Simulation summary

At the HSE06 hybrid DFT level, Ti2CoCsO6 (space group C2/m, no. 12) shows a calculated band gap E_g of 4.2 eV. At the r2SCAN meta-GGA level, scheelite-type ReAgO4 shows a calculated band gap E_g of 2.5 eV. At the HSE06 hybrid DFT level, AgLiC2 (space group P-6m2, no. 187) shows a calculated band gap E_g of 2.2 eV. At the HSE06 hybrid DFT level, AgI (space group P6_3/mmc, no. 194) shows a calculated band gap E_g of 2.2 eV. Experimentally, AgI (cubic) has a band gap of 2.8 eV. According to r2SCAN+rVV10, Ga3LiNa2I12 (space group I-4, no. 82) has a calculated band gap E_g of 3.1 eV. At the r2SCAN+rVV10 level, SrSnO3 (space group R-3) shows a calculated band gap E_g of 3.5 eV. As measured, SrSnO3 (orthorhombic perovskite, Pnma) has a band gap of 4.27 eV (indirect). According to HSE06+D3, AlSiS (space group R-3m, no. 166) has a calculated band gap E_g of 1.4 eV. According to HSE06 hybrid DFT, AsPO4 (space group P2_1, no. 4) has a calculated band gap E_g of 5.7 eV. At the DD-r2SCANH with spin-orbit coupling level, MoMgBa2O6 (space group Fm-3m, no. 225) shows a calculated band gap E_g of 4.2 eV. Measurements on it find a band gap of 2.7 eV (powder, diffuse reflectance). According to HSE06+D3, CuYTe2 (space group P6_3mc, no. 186) has a calculated band gap E_g of 1.1 eV. Experimentally, CuYTe2 (low-temperature trigonal, P-3m1) has a band gap of 0.6 eV (ceramic). At the HSE06 hybrid DFT level, CF5Cl (space group R3m, no. 160) shows a calculated band gap E_g of 5.1 eV. At the HSE06 hybrid DFT level, Li3YBi2 (space group P-3m1) shows a calculated band gap E_g of 0.1 eV. At the HSE06 hybrid DFT level, NO2BrF6 (space group C2/m, no. 12) shows a calculated band gap E_g of 4.0 eV. At the HSE06 hybrid DFT level, Y2O2(CN2) (space group P-3m1) shows a calculated band gap E_g of 5.2 eV. At the evGW0 level, alpha-quartz GeO2 (space group P3121) shows a calculated band gap E_g of 7.1 eV. Measurements on it find a band gap of 6.6 eV (hexagonal, quartz type). According to rev-vdW-DF2, skippenite (Bi2TeSe2) (space group R-3m) has a calculated band gap E_g of 0.5 eV. Experimentally, Bi2TeSe2 (alloy, R-3m) has a band gap of 0.25 eV (ARPES at 10-80 K). According to r2SCAN+rVV10, TcReTaSb (space group P4/nmm, no. 129) has a calculated band gap E_g of 0.0 eV. According to GGA-PBEsol, Sr2MgMoN4 (space group Pnma) has a calculated band gap E_g of 1.8 eV. According to HSE06+D3, AgYBaTe3 (space group Cmcm, no. 63) has a calculated band gap E_g of 1.2 eV. At the r2SCAN+rVV10 level, RaBeBr4 (space group I41/a) shows a calculated band gap E_g of 5.0 eV. According to DD-RSH-CAM with spin-orbit coupling, GaCdSbS4 (space group I-4, no. 82) has a calculated band gap E_g of 1.6 eV. At the r2SCAN+rVV10 level, RbSCN (space group Ima2) shows a calculated band gap E_g of 4.6 eV. According to DD-r2SCANH with spin-orbit coupling, zinc-blende GaP (space group F-43m) has a calculated band gap E_g of 2.3 eV. As measured, it has a band gap of 2.26 eV (cubic, 300 K). At the HSE06 hybrid DFT level, ThHfCN4 (space group P3m1, no. 156) shows a calculated band gap E_g of 3.2 eV. According to HSE06 hybrid DFT, Cs2LuF5 (space group Imm2) has a calculated band gap E_g of 8.4 eV. According to rev-vdW-DF2, InGe2Br4F3 (space group P-6m2, no. 187) has a calculated band gap E_g of 0.0 eV. According to DFT-LDA, GaPd3 (space group Pm-3m, no. 221) has a calculated band gap E_g of 0.0 eV. According to HSE06 hybrid DFT, CuYSe2 (space group P3m1, no. 156) has a calculated band gap E_g of 2.0 eV. According to HSE06 hybrid DFT, CsAlC2O6 (space group R-3, no. 148) has a calculated band gap E_g of 6.3 eV. At the HSE06 hybrid DFT level, Ag5LaBa2S6 (space group C2/m, no. 12) shows a calculated band gap E_g of 2.2 eV. According to r2SCAN meta-GGA, BaLi4P2 (space group R-3m, no. 166) has a calculated band gap E_g of 1.1 eV. At the DD-r2SCANH with spin-orbit coupling level, Sr3BaH4I4 (space group P4mm, no. 99) shows a calculated band gap E_g of 4.7 eV.